DFT results

DFT-r2SCAN run on rhombohedral ordered In0.5Al0.5P0.5Sb0.375As0.125 [R3m, rhombohedral], under biaxial strain of -1% in the (0001) plane finished: theoretical minimum direct band gap = 0.703 eV
PBE+U run on tetragonal Fe2CdO4 [I4_1/amd, tetragonal] finished: net magnetization = 0.00 μB/atom
PBE+U run on GdErSe3 [Pnma] finished: cell volume per atom = 25.0 A^3/atom
DFT-r2SCAN run on tetragonal Ni2ThGe2 [I4/mmm, tetragonal], under biaxial strain of +0.75% in the (001) plane finished: softest optical mode frequency at q = 0 (negative if unstable) = 28.00 1/cm
DFT-PBEsol run on Hf2TiO6 [I4/mmm] finished: ρ = 9.149 g/cm³, ⟨d_NN⟩ = 2.134 Å, cell length a = 3.500 Å, lattice parameter c = 14.84 Å, avg. NN distance at the Ti site (8 neighbors) = 2.116 Å
DFT-PBEsol run on monoclinic AlBAs2 [Cm, monoclinic], +1.5% biaxial (001) strain at constant perpendicular cell length finished: N(E) within ~0.4 eV of E_F = 0.166 states/eV per atom, strain energy = 3.480 meV atom⁻¹, average of the two in-plane principal stresses (tension taken as positive) = 1.885 GPa
WC run on orthorhombic Nb2C [Pnma, orthorhombic], uniaxial strain ε = -0.8% along [010] finished: theoretical band gap E_g = 0.00 eV [measured: unstrained NbC0.5 (alloy, orthorhombic): band gap = 0 eV (a metal, no gap)]
DFT-PBE run on zinc-blende ZnSe [F-43m] finished: bulk elastic modulus = 57 GPa [measured: bulk modulus = 61.8 GPa]
PW91 run on tetragonal Al2CuNi [P4/mmm, tetragonal] finished: softest optical mode frequency at q = 0 (negative if unstable) = 134.1 1/cm
r²SCAN+D3(BJ) run on cubic Cs2SiF6 [Fm-3m, cubic], uniaxial strain ε = +1% along [111] finished: softest optical mode frequency at q = 0 (negative if unstable) = 67.62 1/cm, mean high-frequency relative permittivity = 1.985, long-wavelength refractive index n_∞ averaged over polarisation directions = 1.409, birefringence Δn (n_e − n_o) = 0.000 [measured: unstrained Cs2SiF6 (Fm-3m): refractive index = 1.38 (at 589.3 nm)]
DFT-PBEsol run on orthorhombic TaTi [Cmmm, orthorhombic] finished: N(E) within ~0.2 eV of E_F = 1.739 states/eV per atom, average electron speed at the Fermi level = 3.610 10⁵ m/s, ΔE relative to P-3m1 = -100.2 meV atom⁻¹
vdW-DF-cx run on orthorhombic CaBr2, under biaxial strain of -1.2% in the (100) plane finished: electron effective mass m* = 0.81 m₀